Computed values

orthorhombic HfCuGa2 in Cmcm, no. 63
functional: HSE06
calculated E_g: 0.00 eV

orthorhombic Mo3Pt4Co in Cmm2, no. 35
functional: PBEsol
remark: without LO-TO splitting
highest-frequency Γ mode without LO–TO splitting: 221 cm⁻¹

CsCdSb in P63mc
functional: r²SCAN
volume: 45.2 A^3/atom

monoclinic C5H2BrI2N in P21/c, no. 14
functional: r2SCAN+D3(BJ)
volume: 18.4 A^3/atom
experiment: volume 18.93 Å³/atom (299 K, diffraction)

monoclinic C2H3AuClN in P21/m, no. 11, P = 1 GPa
functional: HSE06+D3(BJ)
min. optical phonon freq. at Γ (imag. as negative): 27.56 cm⁻¹

rhombohedral KNaSrCaI6 in R3, no. 146, +2% axial strain along [11-20] at fixed cross-section
functional: HSE06
calculated minimum vertical band gap: 5.130 eV

Ta4RuCo7 in P2/m, -1.2% biaxial strain in the (001) plane
functional: SevenNet-0 (machine-learned potential)
volume: 13.0 A^3/atom

Zr4Ir7Ge6 in Im-3m
functional: TPSS
calculated E_g: 0.00 eV

trigonal ordered CdSe0.5Te0.5 in P3m1, no. 156
functional: LDA
volume: 30.5 A^3/atom

CdBiAsO5 in P-1, +3% biaxial strain in the (001) plane
functional: MACE-MPA-0 (machine-learned potential)
volume: 16.1 A^3/atom

triclinic C18H12N2O2 in P-1, no. 2
functional: HSE06+D3(BJ)
calculated E_g: 1.91 eV
experiment: C18H12N2O2 (P-1): optical gap 2.1 eV (film, UV-Vis absorption onset)

Ga6AlPSb6 in Imm2
functional: PBEsol
remark: doubtful: the gap is so narrow that the bands may be inverted
m_e*: 0.02 m0

tetragonal Cr2FePt9 in P4/mmm, no. 123
functional: BEEF-vdW
E_f: -0.22 eV per atom

rhombohedral Ga2Al5Sb7 in R3m, no. 160, -1% biaxial strain parallel to (0001)
functional: HSE06
calculated E_g: 1.42 eV

Pb2Zn2S3Te in Amm2, at 1 GPa
functional: HSE06
calculated E_g: 0.88 eV

MnHgBr2 in C2/m, on the lattice of MnHgCl2
functional: PBEsol+U
highest spin magnetic moment among all atomic sites: 4.673 μ_B

orthorhombic Ru4IrPtNi2Al8 in Fmm2, no. 42
functional: r²SCAN
E_f: -0.86 eV per atom

trigonal BaRhO6Br in P312, no. 149
functional: HSE06
calculated E_g: 2.61 eV

cubic LaN2 in Fm-3m, no. 225
functional: r²SCAN
volume: 16.6 A^3/atom

rhombohedral Ba4TiRu3O12 in R-3m, no. 166
functional: MS1
highest spin magnetic moment among all atomic sites: 1.126 μ_B

triclinic Zn3PbHg2S6 in P1, no. 1
functional: HSE06
calculated E_g: 1.68 eV

tetragonal MnPt6In in P4/mmm, no. 123, shear strain of +5.4% between the [110] and [001] directions
functional: PBEsol
electronic DOS in a window of about ±0.2 eV centered on the Fermi energy: 0.750 states/eV per atom
spin polarisation near the Fermi level: 15.20 %
highest spin magnetic moment among all atomic sites: 3.609 μ_B
strain-induced change in total energy: 12.93 meV atom⁻¹
tangential stress: 5.081 GPa

rhombohedral Cs2K2CdAsP in R-3m, no. 166, R-3m-ordered, unlike-pair fraction 100%
functional: HSE06
E_f: -0.41 eV per atom

monoclinic KCuZnO2 in C2/m, no. 12
functional: MACE-MPA-0 (machine-learned potential)
min. optical phonon freq. at Γ (imag. as negative): 57.22 cm⁻¹

cubic CdO in Fm-3m, no. 225
functional: PET-OMat-S (machine-learned potential)
longitudinal acoustic velocity (polycrystalline average): 4.793 km s⁻¹
shear sound speed (polycrystalline): 2.330 km s⁻¹
Debye temperature derived from elastic moduli: 325.8 K
experiment: Debye temperature 255 K (NaCl structure, diffraction, divalent-ion scattering factors, X-ray Debye-Waller factors)

Zn4ScGaO7 in P63/mmc
functional: r²SCAN
calculated E_g: 1.94 eV

monoclinic AuAl in P21/m, no. 11, uniaxial strain ε = +0.5% along [001]
functional: PBEsol
volume: 16.9 A^3/atom

La2STeH2 in P-3m1, +2% uniaxial strain along [1-100]
functional: PBEsol
remark: doubtful
hole effective mass (harmonic mean over directions): 0.633 m0

monoclinic WNb2Ge2Si4 in C2/m, no. 12, uniaxial strain ε = +1% along [001]
functional: LAK
electronic DOS in a window of about ±0.2 eV centered on the Fermi energy: 0.252 states/eV per atom

rhombohedral Bi2S2Te in R3m, no. 160
functional: rev-vdW-DF2
arithmetic mean of the Voigt and Reuss shear moduli: 21.71 GPa
Hill Young's modulus E_H: 54.01 GPa
c11: 85.40 GPa
c12: 23.17 GPa
c13: 21.52 GPa

cubic CrIr3 in Pm-3m, no. 221, uniaxial strain ε = -0.75% along [111]
functional: PBEsol
volume: 13.4 A^3/atom

tetragonal Sr2Ca2Sb2S in I4/mmm, no. 139
functional: PBEsol
hole effective mass (harmonic mean over directions): 0.329 m0
arithmetic mean of the Voigt and Reuss shear moduli: 26.41 GPa
Hill Young's modulus E_H: 65.13 GPa
c11: 98.57 GPa
c12: 8.96 GPa